First-principles data

At the DFT-r2SCAN level, GaInAsSb (space group P3m1, No. 156) shows a volumetric mass density of 5.508 g/cc, an average nearest-neighbour interatomic distance of 2.603 Å, a unit-cell parameter a of 4.328 Å, a cell parameter along the c axis of 21.26 Å and a mean distance between the indium site and the 4 closest atoms of 2.703 Å.
According to DFT-r2SCAN, PdCuZn (space group I4mm) has a volumetric mass density of 9.893 g/cc, an average nearest-neighbour interatomic distance of 2.539 Å, a unit-cell parameter a of 2.918 Å, a cell parameter along the c axis of 9.281 Å and a mean distance between the copper site and the 12 closest atoms of 2.685 Å.
Experimentally, GdAg2Si2 (I4/mmm) has a = 4.151, c = 10.709 Å (diffraction). At the DFT-PBEsol level, GdAg2Si2 (space group I4/mmm, No. 139) shows a volumetric mass density of 7.901 g/cc, an average nearest-neighbour interatomic distance of 2.564 Å, a unit-cell parameter a of 4.123 Å, a cell parameter along the c axis of 10.61 Å and a mean distance between the silver site and the 4 closest atoms of 2.554 Å.
When Be2PN3 (Cmc21) is measured, a = 8.461, b = 4.878, c = 4.569 Å (powder X-ray diffraction, on the paper's own axes). According to DFT-r2SCAN, Be2PN3 (space group Cmc21) has a volumetric mass density of 3.225 g/cc, an average nearest-neighbour interatomic distance of 1.658 Å, a unit-cell parameter a of 8.432 Å, a lattice parameter b of 4.873 Å, a cell parameter along the c axis of 4.561 Å and a mean distance between the beryllium site and the 4 closest atoms of 1.757 Å.
At the HSE06+D3 level, MgAsSe3 (space group R-3, No. 148) shows a volumetric mass density of 4.416 g/cc, an average nearest-neighbour interatomic distance of 2.392 Å, a unit-cell parameter a of 6.482 Å, a cell parameter along the c axis of 20.84 Å and an average bond length from As to its 4 closest atoms of 2.327 Å.
According to DFT-r2SCAN, LaNiRuSn2 (space group I-4m2, No. 119) has a volumetric mass density of 8.244 g/cc, an average nearest-neighbour interatomic distance of 2.740 Å, a unit-cell parameter a of 4.377 Å, a cell parameter along the c axis of 11.27 Å and a mean distance between the tin site and the 4 closest atoms of 2.568 Å.
At the DFT-r2SCAN level, La2AlPtGe2 (space group Pc, No. 7) shows a volumetric mass density of 7.610 g/cc, an average nearest-neighbour interatomic distance of 2.730 Å, a unit-cell parameter a of 6.136 Å, a lattice parameter b of 6.128 Å, a cell parameter along the c axis of 8.072 Å and an angle β between the conventional lattice vectors a and c of 111.9 degrees.
According to DFT-r2SCAN, magnesium hafnate (MgHfO3) (space group R3c, No. 161) has a volumetric mass density of 7.407 g/cc, an average nearest-neighbour interatomic distance of 2.028 Å, a unit-cell parameter a of 5.245 Å, a cell parameter along the c axis of 14.16 Å and a mean distance between the hafnium site and the 6 closest atoms of 2.087 Å.
When ZnTiO3 (R-3) is measured, the density is 5.12 g/cm³ (298 K). According to DFT-r2SCAN, zinc metatitanate (ZnTiO3) (space group Cmc21, No. 36) has a volumetric mass density of 5.080 g/cc, an average nearest-neighbour interatomic distance of 1.890 Å, a unit-cell parameter a of 3.021 Å, a lattice parameter b of 13.71 Å, a cell parameter along the c axis of 5.093 Å and a minimum pair distance r_min around Zn sites of 1.912 Å.
As measured, PtO2 (P-3m1) has a density of 10.2 g/cm³. At the HSE06+D3 level, platinum dioxide (PtO2) (space group R-3m, No. 166) shows a volumetric mass density of 10.49 g/cc, an average nearest-neighbour interatomic distance of 2.014 Å, a unit-cell parameter a of 3.097 Å and a mean distance between the platinum site and the 6 closest atoms of 2.014 Å.
According to DFT-PBEsol, TaPSe (space group Immm, No. 71) has a volumetric mass density of 9.485 g/cc, an average nearest-neighbour interatomic distance of 2.516 Å, a unit-cell parameter a of 3.421 Å, a lattice parameter b of 4.838 Å, a cell parameter along the c axis of 12.31 Å and a mean distance between the tantalum site and the 9 closest atoms of 2.663 Å.
At the DFT-r2SCAN level, ScZrRh2 (space group P4/mmm) shows a volumetric mass density of 8.270 g/cc, an average nearest-neighbour interatomic distance of 2.814 Å, a unit-cell parameter a of 3.231 Å, a cell parameter along the c axis of 6.579 Å and a mean distance between the rhodium site and the 8 closest atoms of 2.815 Å.
According to DFT-r2SCAN, NbRuAl (space group Cmcm, No. 63) has a volumetric mass density of 7.751 g/cc, an average nearest-neighbour interatomic distance of 2.626 Å, a unit-cell parameter a of 4.194 Å, a lattice parameter b of 8.668 Å, a cell parameter along the c axis of 5.208 Å and a mean distance between the niobium site and the 15 closest atoms of 3.008 Å.
At the DFT-r2SCAN level, Al2Sc2Zr (space group I4/mmm, No. 139) shows a volumetric mass density of 3.801 g/cc, an average nearest-neighbour interatomic distance of 2.926 Å, a unit-cell parameter a of 3.195 Å, a cell parameter along the c axis of 20.12 Å and a mean distance between the aluminum site and the 12 closest atoms of 2.971 Å.
According to DFT-r2SCAN, BaCo2B2 (space group I4/mmm, No. 139) has a volumetric mass density of 6.160 g/cc, an average nearest-neighbour interatomic distance of 2.226 Å, a unit-cell parameter a of 3.625 Å, a cell parameter along the c axis of 11.36 Å and a mean distance between the cobalt site and the 4 closest atoms of 1.951 Å.
According to DFT-r2SCAN, NbSiC (space group P4/nmm, No. 129) has a volumetric mass density of 6.190 g/cc, an average nearest-neighbour interatomic distance of 1.962 Å, a unit-cell parameter a of 3.258 Å, a cell parameter along the c axis of 6.722 Å and an average distance from the Si site to its first coordination shell of 1.868 Å.